gallium arsenide by GFN1-xTB (tight binding) → V/N 24.1 Å³/atom; vs experiment: volume = 22.59 Å³/atom (diffraction)